HSE06+D3 run on gadolinium gallium garnet (Ia-3d, no. 230) finished: compression modulus = 181 GPa [expt.: bulk modulus 171.9 GPa (garnet, single crystal, 298 K, Hill average of single-crystal constants, adiabatic, ultrasonic pulse)]
vdW-DF2 run on tetragonal cadmium phosphide finished: a-axis length = 9.153 Å, unit-cell parameter c = 12.959 Å [expt.: a = 8.76, c = 12.3 Å (Zn3P2 type)]
B3LYP run on chloropyromorphite (lead chlorophosphate) (remark: of the electrons alone, at long wavelengths) finished: real part of the refractive index = 1.94, refractive index anisotropy (Δn) = 0.00504 [expt.: refractive index 2.06 (pyromorphite, at 589 nm, mean index), size of the birefringence 0.012 (pyromorphite, at 589 nm)]
HSE06 run on CsPbI2Br (Pnma, no. 62) finished: calculated lowest direct bandgap = 2.45 eV
OFR2 run on orthorhombic zinc germanium nitride finished: volume per atom = 11 A^3/atom [expt.: volume 11.40 Å³/atom (diffraction)]
HSEsol run on inverse spinel magnesium ferrite (Imma, no. 74) finished: E_f = -2.1 eV per atom [expt.: MgFe2O4 (Fd-3m): formation enthalpy -1427.7 kJ/mol (298 K)]
optB88-vdW run on Heusler Ni2MnIn finished: E_f = -0.1 eV per atom [expt.: formation enthalpy -98 kJ/mol (give or take 0.021, by direct reaction calorimetry)]
PBE0 run on PbAlO(BO3) (Pnma, no. 62) finished: elastic tensor component C33 = 141 GPa, elastic tensor component C44 = 87.7 GPa, elastic tensor component C66 = 61.1 GPa
HSE06+D3 run on zinc blende gallium antimonide finished: highest zone-centre mode frequency (LO/TO splitting included) = 247 cm^-1, longitudinal optical phonon frequency at the Γ point = 247 cm^-1 [expt.: zone-centre LO phonon 28.7 meV (zincblende)]
HSE06+D3 run on cubic scandium oxide (Ia-3, no. 206) finished: compression modulus = 192 GPa [expt.: bulk modulus 154 GPa]
rev-vdW-DF2 run on B3 magnesium sulfide finished: E_f = -1.5 eV per atom [expt.: MgS (Fm-3m): formation enthalpy -346 kJ/mol, or -1.793 eV/atom (298.15 K)]
HSE06 run on Ruddlesden-Popper strontium orthotitanate (remark: without LO-TO splitting) finished: top zone-centre optical mode = 575 cm^-1 [expt.: highest zone-centre phonon 578 cm⁻¹ (powder, Raman)]
PBEsol run on bismuth oxyselenide (I4/mmm, no. 139) (remark: of the electrons alone, at long wavelengths) finished: real part of the refractive index = 3.59, refractive index anisotropy (Δn) = 0.518
r2SCAN+D4 run on SrCd2Sb2 (P-3m1, no. 164) finished: volume per atom = 30 A^3/atom [expt.: volume 30.04 Å³/atom (diffraction)]
optB86b-vdW run on CaF2 (Fm-3m) finished: transverse optical phonon frequency at the Γ point = 253 cm^-1 [expt.: zone-centre TO phonon 266 cm⁻¹ (infrared absorption maximum)]
PBEsol run on rhombohedral Bi2Se3 (R-3m) finished: elastic tensor component C33 = 30.5 GPa, elastic tensor component C44 = 20.2 GPa, elastic tensor component C66 = 29.7 GPa
revPBE+D3 run on rock salt europium telluride (Fm-3m, no. 225) finished: effective isotropic shear modulus μ = 26.4 GPa, isotropic modulus of elasticity E = 64.2 GPa, isotropic transverse contraction ratio = 0.216, elastic tensor component C11 = 113 GPa, elastic tensor component C12 = -0.2 GPa, elastic tensor component C13 = -0.2 GPa [expt.: C11 93.6 GPa (77.6 K), C12 6.7 GPa (single crystal, 77.6 K, ultrasonic velocities)]
AM05 run on chalcopyrite cadmium tin arsenide finished: compression modulus = 52 GPa
RPA run on MgO (Fm-3m), on the r2SCAN structure finished: cohesive energy = 4.98 eV per atom [expt.: cohesive energy 242 kcal/mol (heat of vaporization)]
HSE06 run on brownmillerite-type dicalcium ferrite finished: Fe spin moment = 3.94 μ_B [expt.: ordered moment 4.5 μB (for Fe, 4.2 K)]
rVV10 run on cubic magnesium stannide finished: effective isotropic shear modulus μ = 25.5 GPa, isotropic modulus of elasticity E = 62.9 GPa, isotropic transverse contraction ratio = 0.232, elastic tensor component C11 = 66.3 GPa, elastic tensor component C12 = 25.5 GPa, elastic tensor component C13 = 25.5 GPa [expt.: shear modulus 34.2 GPa (Voigt average from measured stiffnesses), C11 82.4 GPa, C12 20.8 GPa (sound velocities)]
HSE06 run on L12 TaRh3 finished: a-axis length = 3.844 Å [expt.: a = 3.86 Å (diffraction)]
vdW-DF2 run on hcp holmium finished: a-axis length = 3.642 Å, unit-cell parameter c = 5.670 Å [expt.: a = 3.577, c = 5.616 Å]
r2SCAN+rVV10 run on Na2CdGe2S6 (Cc, no. 9) finished: volume per atom = 24 A^3/atom [expt.: volume 23.99 Å³/atom (296 K, diffraction)]